Computed values

## NbWO4 in P-6m2, No. 187
PBE+D3(BJ) results
enthalpy of formation: -2.04 eV per atom

## ordered Li0.8Na0.2F in I4/mmm, No. 139, +2.25% shear deformation between [001] and [100]
PBEsol results
strain energy per atom: 0.640 meV per atom
tangential stress: 1.005 GPa

## ordered Ge0.75Si0.25O2 in Cc, No. 9
rigid-ion Morse (force field) results
total energy with respect to the P2/m-ordered phase: 0.886 meV per atom

## GeO2 in C2/c, +1% biaxial strain in the (001) plane
PBEsol results
remark: doubtful
harmonic average of the effective mass of holes over crystal directions: 5.629 m_e

## BO2N, two-dimensional (2D) nanosheet, uniaxially strained in-plane by +0.5%, normal to a shortest lattice vector
PBE0@PBE results
calculated band gap E_g: 3.21 eV

## Si3C5 in Cm
rev-vdW-DF2 results
cell volume per atom: 11.6 Å3/atom

## ordered CdSe0.5S0.5, two-dimensional (2D) nanosheet
HSEsol results
calculated lowest direct bandgap: 2.449 eV

## Ga3NPAs in Cm, No. 8
PBEsol results
density ρ: 5.129 g/cc
average nearest-neighbor distance: 2.137 Å
lattice constant a: 19.18 Å
b-axis lattice constant: 3.665 Å
c-axis length: 6.426 Å
lattice angle β of the conventional cell: 109.4 degrees

## GeHfSiO6 in P1, No. 1
r2SCAN results
remark: doubtful: it includes the strain energy of another functional's geometry
enthalpy of formation: -2.79 eV per atom

## In2NSb in Cm, No. 8, -1.2% strain applied along the [100] axis
PBE results
strain energy per atom: 0.900 meV per atom
uniaxial stress (tension positive): -0.969 GPa

## ZrTaSi4 in P2, No. 3
PBEsol results
enthalpy of formation: -0.62 eV per atom

## Pt3PdSi4 in Pm, No. 6, biaxially strained by +1.2% in the (100) plane
SevenNet-l3i5 (machine-learned potential) results
strain energy per atom: 2.612 meV per atom
⟨σ_∥⟩ (tension positive): 2.255 GPa

## rock salt potassium chloride in Fm-3m, No. 225
PBE results
m_e*: 0.45 m_e
measured: electron mass 0.922 m_e (polaron mass, low temperature, cyclotron resonance)

## CsCu2Br3 in Cmcm, No. 63, biaxially strained by -2.4% in the (001) plane
PBE results
cell volume per atom: 31.6 Å3/atom
measured: unstrained CsCu2Br3 (Cmcm): volume 29.52 Å³/atom (diffraction)

## Co3Ge2 in P-6m2
PBEsol results
enthalpy of formation: -0.16 eV per atom

## TaWSe4 in P-3m1, No. 164
PBE+D3(BJ) results
density of states within about 0.4 eV of the Fermi energy: 0.352 states/eV per atom

## LuCu4Al8 in I4/mmm, No. 139, biaxially strained by -0.5% in the (001) plane
LDA results
density of states within about 0.4 eV of the Fermi energy: 0.265 states/eV per atom

## InGa5Te6, sheet
r2SCAN results
conduction band minimum below the vacuum level: 3.51 eV

## SnSi3CGe3 in Pmm2, No. 25
LDA results
remark: doubtful: it includes the strain energy of another functional's geometry
enthalpy of formation: 0.20 eV per atom

## SnWO5 in Cc
r2SCAN results
remark: doubtful
average nearest-neighbor distance: 1.873 Å

## HfWSbP in Imm2, No. 44, biaxially strained by +1.2% in the (001) plane
PBEsol results
calculated band gap E_g: 0.00 eV

## NaGa2 in I4/mmm, No. 139
WC results
density of states within about 0.2 eV of the Fermi energy: 0.279 states/eV per atom
average electron speed at the Fermi level: 9.683 10⁵ m/s

## ordered SnS0.75Se1.25 in Cm, No. 8
PBEsol+D3(BJ) results
calculated lowest direct bandgap: 0.680 eV

## Ba2Pr2Co4O11 in I4/mmm, No. 139
r2SCAN results
remark: 4f levels left out
calculated band gap on the k-point mesh, which may exceed the true gap (0 if below 0.1 eV): 0.00 eV